Calculated properties

1. RbAgHfTe3 in Cmcm: r2SCAN+rVV10 modulus of elasticity in shear 19 GPa, elastic modulus (E) 48 GPa
2. tetragonal Au2EuSi2 in I4/mmm, tetragonal: PBE net magnetic moment μ 0.00 μB/atom
3. L21 InMnCu2: PBE average volume per atom 14.9 A^3/atom [experiment: volume = 15.02 Å³/atom (diffraction)]
4. hexagonal YbCl2 in P63mc, hexagonal: r2SCAN+rVV10 net magnetic moment μ 0.00 μB/atom
5. rhombohedral TaNaCl6 in R-3, rhombohedral: PBE bulk modulus 7 GPa
6. RbLiAu2Te2 in Cmme: r2SCAN+rVV10 calculated energy band gap 1.41 eV
7. Cs2K2AuSb in P-6m2: r2SCAN+rVV10 E_form -0.45 eV atom⁻¹
8. Ag2NiO2 in P-31m: r2SCAN E_form -0.64 eV atom⁻¹
9. trigonal VLaO4 in P3121, trigonal: r2SCAN elastic modulus (E) 78 GPa
10. AgHgF7 in C2/c: PBE E_form -0.97 eV atom⁻¹
11. rhombohedral MnTlTe2 in R-3m, rhombohedral: r2SCAN E_form -0.44 eV atom⁻¹
12. monoclinic GaTl2CsF6 in Cm, monoclinic: HSE06 E_form -2.46 eV atom⁻¹
13. tetragonal ZnCuYLi in P4/nmm, tetragonal: r2SCAN average volume per atom 17.9 A^3/atom
14. cubic AlMg3Yb4 in Im-3m, cubic: r2SCAN theoretical density 6.09 g cm⁻³, decomposition energy (negative if stable) 14 meV per atom, cohesive energy 2.27 eV atom⁻¹, density of states at the Fermi level 1.39 per eV per atom
15. monoclinic VOF2 in Cc, monoclinic: r2SCAN theoretical density 3.47 g cm⁻³, decomposition energy (negative if stable) 21 meV per atom, cohesive energy 5.30 eV atom⁻¹ [experiment: VOF2 (phase not stated): density = 3.396 g/cm³ (293 K, pycnometry)]
16. BaCu2S2 in I4/mmm, element: Cu: PBEsol, harmonic lowest non-acoustic phonon frequency at Γ using the PBEsol functional (negative values denote imaginary modes) 78 cm-1, highest zone-centre vibrational frequency in PBEsol neglecting LO–TO splitting 301 cm-1, minimum phonon wavenumber over wave vectors that double the unit cell (DFT-PBEsol, negative when imaginary) 54 cm-1, GGA-PBEsol frequency of the leading phonon instability (negative, 0 if absent) 0 cm-1, maximum phonon frequency (PBEsol) 301 cm-1, average phonon wavenumber in GGA-PBEsol 150 cm-1
17. orthorhombic TlNa3Rb2O4 in Ibam, orthorhombic: r2SCAN (remark: the crystal is unstable) energy cost of O2 loss 1.80 eV per molecule
18. CaBi2Se2S2 in R-3m: HSE06+D3 calculated energy band gap 1.30 eV
19. CeMg2Si2 in P4/mmm: r2SCAN theoretical density 3.88 g cm⁻³, decomposition energy (negative if stable) -12 meV per atom, cohesive energy 3.83 eV atom⁻¹, density of states at the Fermi level 0.57 per eV per atom
20. FeRhF6 in R-3: r2SCAN theoretical density 4.67 g cm⁻³, decomposition energy (negative if stable) 19 meV per atom, cohesive energy 4.12 eV atom⁻¹
21. cubic Co4LuGe7 in P-43m, cubic: r2SCAN theoretical density 8.24 g cm⁻³, decomposition energy (negative if stable) 155 meV per atom, cohesive energy 4.29 eV atom⁻¹, density of states at the Fermi level 0.45 per eV per atom
22. KAs2Te in Pnma: HSE06 calculated minimum direct energy gap 1.50 eV
23. rhombohedral InLuSe2 in R-3m, rhombohedral: HSE06 net magnetic moment μ 0.00 μB/atom
24. rhombohedral AlFe4Ge3 in R3, rhombohedral, double counting: fixed, kelvin: 600: PBEsol+DMFT at 600 K with a fixed double counting magnetic-ion character at the poorer band edge in DMFT, set to 0 if gapless or if a wide band determines the gap 0.0 %
25. hexagonal Ru3Mn3NaP4 in P-6m2, hexagonal: PBE E_form -0.52 eV atom⁻¹
26. LaPt2AlSn in P4/nmm: r2SCAN E_form -1.06 eV atom⁻¹
27. LuNiGa in P-62m: r2SCAN E_form -0.65 eV atom⁻¹
28. cubic SnRhMgLu in F-43m, cubic: PBE net magnetic moment μ 0.00 μB/atom
29. AcCuS2 in Cmc21: r2SCAN E_form -1.69 eV atom⁻¹
30. hexagonal Ni3Ta3SiB2 in P-62m, hexagonal: r2SCAN bulk modulus 266 GPa
31. K2NiF4-type TiSr2O4: r2SCANh net magnetic moment μ 0.00 μB/atom
32. cubic Mg7Gd in Fm-3m, cubic: r2SCAN average volume per atom 24.5 A^3/atom